| crystal | symmetry | system | theory | result | measured |
|---|---|---|---|---|---|
| MgO3Zn2 | I-4m2 | substitutional Y impurity at the Mg site (Y_Mg), site fraction 1/5 | GGA-PBEsol | cell parameter a 3.297 Å; lattice parameter c 13.57 Å; avg. dopant–NN distance (4 neighbors) 2.134 Å; relative change in mean atomic volume 3.745 % | - |
| 1T-titanium diselenide | - | substitutional P impurity at the Se site (P_Se), P doping level: 25% | PBE+D3(BJ) | cell parameter a 3.383 Å; lattice parameter c 5.725 Å; avg. dopant–NN distance (3 neighbors) 2.477 Å; relative change in mean atomic volume -7.732 % | - |
| ordered Zr0.5Ti0.5PCl | - | two-dimensional structure | r²SCAN | cell parameter a 3.602 Å; cell length b 6.237 Å; thickness d from the bottommost to the topmost atom 3.015 Å | - |
| GeSc2SeTe3 | Imm2 | - | GGA-PBE | cell parameter a 5.799 Å; cell length b 5.878 Å; lattice parameter c 11.46 Å; mass density 5.306 g cm⁻³; mean NN distance 2.780 Å; minimum interatomic distance 2.586 Å | - |
| Ti4TeS3 | P-6m2 | W substituting for Ti (3-fold site), 25% W | r²SCAN | cell parameter a 3.329 Å; lattice parameter c 13.43 Å; avg. dopant–NN distance (3 neighbors) 2.452 Å; relative change in mean atomic volume -1.449 % | - |
| SiGe | Imm2 | P substituting for Ge, under +1.2% of biaxial strain in the (110) plane, 1 in 16 | GGA-PBEsol | cell parameter a 3.881 Å; cell length b 3.963 Å; lattice parameter c 5.604 Å; avg. dopant–NN distance (4 neighbors) 2.356 Å; relative change in mean atomic volume -0.819 % | - |
| 1T-TaSe2 | P-3m1 | - | PBE+D3(BJ) | cell parameter a 3.437 Å; lattice parameter c 6.133 Å; mass density 8.967 g cm⁻³; mean NN distance 2.594 Å; average layer spacing d_avg 6.133 Å | a = 3.475, c = 6.278 Å (powder XRD), density = 8.569 g/cm³ (1T) |
| B3InN4 | Pm | - | GGA-PBEsol | cell parameter a 4.552 Å; cell length b 2.650 Å; lattice parameter c 5.760 Å; mass density 4.888 g cm⁻³; mean NN distance 1.562 Å; mean nearest-neighbour (NN) distance of indium for a coordination number of 4 2.125 Å | - |
| Al3Ni5Zn2 | P4/mmm | substitutional Fe impurity at the Ni site (Fe_Ni) (next to 8 Zn), Fe doping level: 20% | GGA-PBE | cell parameter a 2.844 Å; lattice parameter c 15.15 Å; avg. dopant–NN distance (8 neighbors) 2.589 Å; relative change in mean atomic volume 1.179 % | - |
| MoVS4 | P-3m1 | Al substituting for V, 25% Al | PBE+D3(BJ) | cell parameter a 3.157 Å; lattice parameter c 23.73 Å; avg. dopant–NN distance (6 neighbors) 2.357 Å; relative change in mean atomic volume 1.287 % | - |
| khatyrkite (Al2Cu) | - | substitutional Pd impurity at the Cu site (Pd_Cu), site fraction 1/8 | r²SCAN | cell parameter a 6.010 Å; lattice parameter c 4.846 Å; avg. dopant–NN distance (10 neighbors) 2.567 Å; relative change in mean atomic volume 1.402 % | - |
| NbW2MoSe8 | P-6m2 | Bi substituting for W, 25% Bi | r2SCAN+D3(BJ) | cell parameter a 3.374 Å; lattice parameter c 26.28 Å; avg. dopant–NN distance (6 neighbors) 2.894 Å; relative change in mean atomic volume 3.498 % | - |
| ordered Mo0.5W0.5Se2 | P-6m2 | - | PBE+D3(BJ) | cell parameter a 3.278 Å; lattice parameter c 12.76 Å | - |
| MgB2SnO6 | R-3 | Si substituting for B, 25% Si | r²SCAN | cell parameter a 4.836 Å; lattice parameter c 15.26 Å; avg. dopant–NN distance (3 neighbors) 1.569 Å; relative change in mean atomic volume 7.570 % | - |
| brookite titanium dioxide | Pbca | - | GGA-PBE | cell parameter a 5.173 Å; cell length b 9.262 Å; lattice parameter c 5.506 Å; mass density 4.021 g cm⁻³; mean NN distance 1.885 Å; minimum interatomic distance 1.862 Å | a = 5.138 Å (single crystal, 298 K, single-crystal X-ray diffraction, on the paper's own axes), density = 4.14 g/cm³ (brookite) |
| orthorhombic cadmium stannate | - | - | GGA-PBE | cell parameter a 5.661 Å; cell length b 10.13 Å; lattice parameter c 3.248 Å; mass density 7.265 g cm⁻³; mean NN distance 2.162 Å; mean nearest-neighbour (NN) distance of tin for a coordination number of 6 2.120 Å | a = 5.546, b = 9.888, c = 3.193 Å (diffraction, on the paper's own axes) |
| KLi4NbO5 | P-1 | substitutional Mo impurity at the Nb site (Mo_Nb), site fraction 1/4 | GGA-PBEsol | cell parameter a 5.749 Å; cell length b 5.887 Å; lattice parameter c 8.190 Å; avg. dopant–NN distance (5 neighbors) 1.934 Å; relative change in mean atomic volume -0.147 % | - |
| gold diantimonide | Pa-3 | substitutional Pb impurity at the Sb site (Pb_Sb), site fraction 1/16 | GGA-PBE | cell parameter a 6.790 Å; avg. dopant–NN distance (4 neighbors) 2.934 Å; relative change in mean atomic volume 0.579 % | - |
| ordered NiGe0.5Si0.5 | Pmn2_1 | - | GGA-PBEsol | cell parameter a 3.357 Å; cell length b 5.259 Å; lattice parameter c 5.650 Å; mass density 7.263 g cm⁻³; mean NN distance 2.296 Å; minimum interatomic distance 2.256 Å | - |
| ordered Sc0.5In0.25Al0.25N | Cm | substitutional Hf impurity at the Sc site (Hf_Sc) (site 1 of 2), Hf doping level: 25% | r²SCAN | cell parameter a 10.45 Å; cell length b 3.138 Å; lattice parameter c 5.468 Å; avg. dopant–NN distance (6 neighbors) 2.232 Å; relative change in mean atomic volume 0.366 % | - |
| CdMg2O3 | Immm | - | GGA-PBEsol | cell parameter a 3.088 Å; cell length b 4.445 Å; lattice parameter c 9.386 Å; mass density 5.387 g cm⁻³; mean NN distance 2.117 Å; minimum interatomic distance 2.068 Å | - |
| Zr3Cu4Pb2 | P-62m | - | GGA-PBEsol | cell parameter a 6.641 Å; lattice parameter c 4.212 Å; mass density 9.726 g cm⁻³; mean NN distance 2.579 Å; mean nearest-neighbour (NN) distance of copper for a coordination number of 6 2.575 Å | - |
| ordered Si0.5Ge2.5N4 | Pm | substitutional Ce on the Ge site (site 3 of 5), x_Ce = 20% | r²SCAN | cell parameter a 8.217 Å; cell length b 3.072 Å; lattice parameter c 8.315 Å; avg. dopant–NN distance (4 neighbors) 2.233 Å; relative change in mean atomic volume 6.836 % | - |
| β-molybdenum disilicide | - | substitutional Zr impurity at the Mo site (Zr_Mo), site fraction 1/9 | r²SCAN | cell parameter a 4.650 Å; lattice parameter c 6.554 Å; avg. dopant–NN distance (10 neighbors) 2.680 Å; relative change in mean atomic volume 2.406 % | - |
| Ag2InSn | P21/m | - | GGA-PBEsol | cell parameter a 5.734 Å; cell length b 4.804 Å; lattice parameter c 6.084 Å; mass density 8.921 g cm⁻³; mean NN distance 2.875 Å; lattice parameter β (conventional cell) 93.69 ° | - |
| ordered GaP0.6As0.4 | R3m | substitutional Si impurity at the Ga site (Si_Ga) (site 2 of 5), site fraction 1/15 | GGA-PBE | cell parameter a 3.973 Å; lattice parameter c 48.21 Å; avg. dopant–NN distance (4 neighbors) 2.365 Å; relative change in mean atomic volume 0.089 % | - |
| InGaS2 | R3m | - | PBE+D3(BJ) | cell parameter a 3.729 Å; lattice parameter c 23.58 Å | - |
| Ga2NAs | P3m1 | O substituting for N (site 2 of 3), 11.1% O | GGA-PBEsol | cell parameter a 3.599 Å; lattice parameter c 17.93 Å; avg. dopant–NN distance (4 neighbors) 2.250 Å; relative change in mean atomic volume 1.128 % | - |
| ordered AgO4I0.5Br0.5 | I-4 | substitutional Cd impurity at the Ag site (Cd_Ag) (site 1 of 2), Cd doping level: 12.5% | GGA-PBEsol | cell parameter a 5.198 Å; lattice parameter c 11.92 Å; avg. dopant–NN distance (8 neighbors) 2.468 Å; relative change in mean atomic volume -0.742 % | - |
| C2MoTa2Ti | P3m1 | substitutional W impurity at the Ti site (W_Ti), site fraction 1/4 | r²SCAN | cell parameter a 3.080 Å; lattice parameter c 9.648 Å; avg. dopant–NN distance (3 neighbors) 2.121 Å; relative change in mean atomic volume -0.295 % | - |
| As2In4NSb | P1 | - | GGA-PBEsol | cell parameter a 4.130 Å; cell length b 7.192 Å; lattice parameter c 8.114 Å; mass density 5.986 g cm⁻³; mean NN distance 2.425 Å; mean nearest-neighbour (NN) distance of antimony for a coordination number of 4 2.762 Å | - |
| ordered In0.5Al0.5P0.5Sb0.5 | P3m1 | substitutional Ge impurity at the P site (Ge_P), site fraction 1/9 | GGA-PBE | cell parameter a 4.232 Å; lattice parameter c 7.208 Å; avg. dopant–NN distance (4 neighbors) 2.563 Å; relative change in mean atomic volume 0.023 % | - |